Computed values

According to GGA-PBEsol, Zn4SnSiO8 in I-4 (remark: without LO-TO splitting) has a top zone-centre optical mode of 845 cm-1.

According to GGA-PBEsol, B1 SiC (under biaxial strain of +3% in the (001) plane, other dimensions fixed) (remark: without LO-TO splitting) has a top zone-centre optical mode of 449 cm-1. As measured, unstrained SiC (3C (zinc blende), F-43m) has a highest zone-centre phonon of 797.5 cm⁻¹ (292 K, FTIR reflectance).

At the PET-OMat-S (machine-learned potential) level, Ru3Ir2Co in P-3m1 (remark: without LO-TO splitting) shows a top zone-centre optical mode of 242 cm-1.

According to RPBE, a free-standing 2D crystal of Ge (remark: without LO-TO splitting) has a top zone-centre optical mode of 310 cm-1.

At the GGA-PBE level, antiperovskite Ti3AlN ([110] axis strained by +3%, remaining dimensions unchanged) (remark: without LO-TO splitting) shows a top zone-centre optical mode of 607 cm-1.

At the GFN1-xTB (tight binding) level, 2H-Si0.5Ge0.5 ([11-20] axis strained by +2.4%, remaining dimensions unchanged) (remark: without LO-TO splitting) shows a top zone-centre optical mode of 320 cm-1. In the lab, Si0.5Ge0.5 (diamond-type random alloy, Fd-3m) shows a highest zone-centre phonon of 490 cm⁻¹ (film, 300 K, Raman scattering).

At the GGA-PBE level, ZnSiN2 in P3m1 (remark: without LO-TO splitting) shows a top zone-centre optical mode of 985 cm-1.

According to PET-OMat-S+D3(BJ) (machine-learned potential), PtS2 in P-3m1 (remark: without LO-TO splitting) has a top zone-centre optical mode of 340 cm-1. In the lab, PtS2 (P-3m1) shows a highest zone-centre phonon of 343 cm⁻¹ (film, Raman).

At the DFT-LDA level, C in R-3m (biaxially strained by +1.6% in the (0001) plane) (remark: without LO-TO splitting) shows a top zone-centre optical mode of 1520 cm-1. When unstrained C (diamond, Fd-3m) is measured, the highest zone-centre phonon is 1332 cm⁻¹ (single crystal, T2g, Raman).

According to PET-OMat-S+D3(BJ) (machine-learned potential), AlIn2N3 in P-3m1 (remark: without LO-TO splitting) has a top zone-centre optical mode of 604 cm-1.

According to r2SCAN meta-GGA, Li2MgBi in P4/mmm (remark: without LO-TO splitting) has a top zone-centre optical mode of 324 cm-1.

According to GGA-PBE, ZnTiCSe in R3m (remark: without LO-TO splitting) has a top zone-centre optical mode of 791 cm-1.

At the PET-MAD-S 1.6 (machine-learned potential) level, ordered Sn0.25Si0.75 in P3m1 ([1-100] axis strained by +3.6%, remaining dimensions unchanged) (remark: without LO-TO splitting) shows a top zone-centre optical mode of 456 cm-1.

At the GGA-PBEsol level, rutile GeO2 in P42/mnm (-0.8% uniaxial strain along [100]) (remark: without LO-TO splitting) shows a top zone-centre optical mode of 821 cm-1. Experimentally, unstrained GeO2 (rutile-type, P42/mnm) has a highest zone-centre phonon of 873 cm⁻¹ (300 K, micro-Raman spectroscopy).

At the PET-MAD-S 1.6+D3(BJ) (machine-learned potential) level, gamma-InSe in R3m ([11-20] axis strained by +2.25%, remaining dimensions unchanged) (remark: without LO-TO splitting) shows a top zone-centre optical mode of 228 cm-1. In experiments on unstrained InSe (γ (3R), R3m), the highest zone-centre phonon is 225 cm⁻¹ (single crystal, A1 nonpolar mode, Raman scattering).

According to PET-MAD-S 1.6+D3(BJ) (machine-learned potential), ordered W0.5Mo0.5Se2 in P-6m2 (under biaxial strain of +3% in the (0001) plane, other dimensions fixed) (remark: without LO-TO splitting) has a top zone-centre optical mode of 342 cm-1.

At the PET-OMat-S (machine-learned potential) level, LaCu2In in Fm-3m (remark: without LO-TO splitting) shows a top zone-centre optical mode of 145 cm-1.

At the SevenNet-l3i5 (machine-learned potential) level, TiBrCl in P4/nmm (remark: without LO-TO splitting) shows a top zone-centre optical mode of 228 cm-1.

At the SevenNet-0 (machine-learned potential) level, ZrN in F-43m (remark: without LO-TO splitting) shows a top zone-centre optical mode of 278 cm-1.

According to SevenNet-l3i5 (machine-learned potential), WRuGeSi3 in P4mm (remark: without LO-TO splitting) has a top zone-centre optical mode of 540 cm-1.

At the GGA-PBE level, hexagonal Na3Bi in P63/mmc (remark: without LO-TO splitting) shows a top zone-centre optical mode of 194 cm-1.

At the PET-OMat-S (machine-learned potential) level, Pd2GeSi in P21/m (remark: without LO-TO splitting) shows a top zone-centre optical mode of 333 cm-1.

At the GGA-PBEsol level, Li2SnN2 in P-3m1 (remark: without LO-TO splitting) shows a top zone-centre optical mode of 573 cm-1.

At the GGA-PBEsol level, ScGaAl2N4 in Pm ([010] axis strained uniaxially by +1.5%) (remark: without LO-TO splitting) shows a top zone-centre optical mode of 734 cm-1.

At the MACE-MPA-0 (machine-learned potential) level, rock-salt ScP in Fm-3m (at p = 4 GPa) (remark: without LO-TO splitting) shows a top zone-centre optical mode of 329 cm-1.

According to SevenNet-0 (machine-learned potential), NiAs-type TiS (remark: without LO-TO splitting) has a top zone-centre optical mode of 391 cm-1.

According to r2SCAN+D3(BJ)-ATM, ordered Mg0.25Zn0.75Se in P3m1 (remark: without LO-TO splitting) has a top zone-centre optical mode of 326 cm-1.

At the PET-OMat-S (machine-learned potential) level, Ta2NbVO10 in Pm (remark: without LO-TO splitting) shows a top zone-centre optical mode of 971 cm-1.

At the Tersoff (force field) level, Ge2Si in Imm2 (at 8 GPa) (remark: without LO-TO splitting) shows a top zone-centre optical mode of 492 cm-1.

At the GGA-PBE level, rock-salt RbBr in Fm-3m (remark: without LO-TO splitting) shows a top zone-centre optical mode of 76 cm-1. Measurements on RbBr (Fm-3m) find a highest zone-centre phonon of 88 cm⁻¹ (film, far-infrared transmission).

At the GFN1-xTB (tight binding) level, InAlPAs in P3m1 (biaxially strained by -0.8% in the (0001) plane) (remark: without LO-TO splitting) shows a top zone-centre optical mode of 399 cm-1.

At the DFT-LDA level, Be2SbI in P3m1 (remark: doubtful; without LO-TO splitting) shows a top zone-centre optical mode of 635 cm-1.